Computed values

AsBSi2 (I-42d), +1% biaxial strain in the (100) plane | HSE06 | softest optical mode frequency at q = 0 (negative if unstable) 158.1 cm-1
lanthanum manganese silicide (LaMnSi2) (Cmcm) | r2SCAN | density of states N(E) averaged over approximately E_F ± 0.2 eV 0.447 states/eV per atom | spin polarization around the Fermi energy -25.49 % | maximum site-projected spin moment 3.653 Bohr magnetons; vs experiment: ordered moment = 2.07 μB (for Mn, give or take 0.19, at 2 K, by neutron diffraction, on a powder)